First-principles data

Formula; Symmetry; Case; observed; Method; Remark; Result
TiNbSi2; Pmmm; -; -; PET-MAD-S 1.6 (machine-learned potential); -; bulk modulus K 140 GPa
WMoS4; P-6m2; +1.5% biaxial strain in the (0001) plane; -; r2SCAN+rVV10; -; "ΔE vs. the undeformed cell 7.312 meV per atom; average in-plane stress (tensile positive) 4.296 GPa"
AsNbS4; I-4; -; -; PBE+D3(BJ); -; enthalpy of formation -0.41 eV per atom
kesterite-type Cu2ZnSnSe4; -; +3% biaxial strain in the (100) plane, other dimensions held; -; PBEsol; -; "mean nearest-neighbour (NN) spacing 2.472 Å; minimum first-shell distance around Sn 2.629 Å; distance from tin to the furthest atom in its first coordination sphere 2.629 Å"
HfZrVN3; P3m1; -0.8% biaxial strain in the (0001) plane; -; revTPSS; doubtful; calculated bandgap 0.00 eV
AgGa4; P-6m2; -; -; PBEsol; -; "mass per unit volume 7.422 g/cm³; mean nearest-neighbour (NN) spacing 2.826 Å; a-axis lattice constant 2.972 Å; length of lattice vector c 22.62 Å; average distance from the Ga site to its 12 nearest neighbors 2.912 Å"
Gd3GaSb3; Cmce; -; -; PBE+U; -; "a-axis lattice constant 19.33 Å; b 6.491 Å; length of lattice vector c 12.95 Å"
P; Cmce; -; volume = 19.03 Å³/atom (293 K, diffraction); LDA; -; V/N 17.3 A^3/atom
Fe3PtNi3; R3m; -; -; EAM (force field); -; "Voigt–Reuss–Hill shear modulus 48.31 GPa; E_VRH 130.8 GPa; stiffness matrix element C11 249.4 GPa; stiffness matrix element C12 116.0 GPa; stiffness matrix element C13 85.71 GPa; stiffness matrix element C33 270.2 GPa"
SiGe7; P-43m; -; -; GW (G0W0@PBEsol); -; calculated bandgap 0.73 eV
MgZnNBr; R3m; -; -; r2SCAN+rVV10; -; V/N 14.9 A^3/atom
CsCu3O2; P-3m1; -; -; PBE; without LO-TO splitting; highest phonon wavenumber at q = 0 (without LO–TO splitting) 593 1/cm
orthorhombic NbPO5; Pnma; -1% uniaxial strain along [100]; -; PBEsol; -; electron effective mass 0.81 m₀
InAl3As4; Pm; -; -; PBE; -; V/N 24.9 A^3/atom
Na2CO3; C2/m; -; volume = 11.56 Å³/atom (295 K, diffraction); PET-MAD-S 1.6+D3(BJ) (machine-learned potential); -; V/N 11.0 A^3/atom
TiCr3N2; Imm2; on the lattice of TiMo3N2; -; AM05; doubtful; density of states N(E) averaged over approximately EF ± 0.2 eV 1.064 states/eV per atom
SiGe11; P3m1; -; -; PET-OMAD-S (machine-learned potential); -; V/N 22.5 A^3/atom
zincblende AlP; F-43m; -3% uniaxial strain along [110]; unstrained AlP (zincblende, F-43m): electronic permittivity = 7.6 (300 K), refractive index = 3 (298 K); PBEsol; -; "lowest q = 0 optical phonon frequency ν_opt (minus sign if imaginary) 439.3 1/cm; direction-averaged optical dielectric constant 8.314; orientationally averaged refractive index in the long-wavelength limit 2.883"
hexagonal ZnS; -; +1% uniaxial strain along [0001]; unstrained ZnS (P63mc): volume = 19.81 Å³/atom (diffraction); MS2; -; V/N 19.7 A^3/atom
CuRu2P2I2; F-43m; -1% uniaxial strain along [111]; -; PBE; doubtful; applied uniaxial stress (σ > 0 for tension) -1.000 GPa
Hf2ZrNbO8; Pmm2; +0.75% uniaxial strain along [100]; -; PBE; -; V/N 11.2 A^3/atom
TaMoS2Te2; P-6m2; -0.8% uniaxial strain along [0001]; -; LDA; -; calculated bandgap 0.00 eV
Ta3W4Ag; Pm; +1% uniaxial strain along [010], other dimensions held; -; r2SCAN; -; density of states N(E) averaged over approximately EF ± 0.2 eV 0.677 states/eV per atom
Ni2AuSn; Cmcm; -2.4% biaxial strain in the (001) plane; -; PET-MAD-S 1.6 (machine-learned potential); -; "ΔE vs. the undeformed cell 12.55 meV per atom; average in-plane stress (tensile positive) -6.204 GPa"
In3PAs2; Imm2; -; -; GFN1-xTB (tight binding); -; V/N 27.5 A^3/atom
MgCdZn2S4; P3m1; -; -; GLLB-SC; -; calculated minimum vertical band gap 2.974 eV
InGa7Se8; P3m1; +2.4% shear strain between [1-100] and [0001]; -; RPBE+D3; -; electron effective mass 0.13 m₀
CuPS2; Amm2; -; -; PET-OMAD-S (machine-learned potential); without LO-TO splitting; highest phonon wavenumber at q = 0 (without LO–TO splitting) 309 1/cm
In2GaAlAs4; P-4m2; -; -; LDA; -; enthalpy of formation -0.28 eV per atom
In4Sb3I3; P2/m; -2.25% biaxial strain in the (001) plane; -; PBEsol; -; "a-axis lattice constant 7.124 Å; b 4.531 Å; length of lattice vector c 9.934 Å; mass per unit volume 6.242 g/cm³; mean nearest-neighbour (NN) spacing 2.909 Å; minimum first-shell distance around I 2.891 Å"
HfSiC2; P63mc; -3% uniaxial strain along [11-20]; -; CHGNet 0.3.0 (machine-learned potential); -; V/N 12.6 A^3/atom
In3Ga2P3As2; Imm2; -; -; r2SCAN; -; electron effective mass 0.06 m₀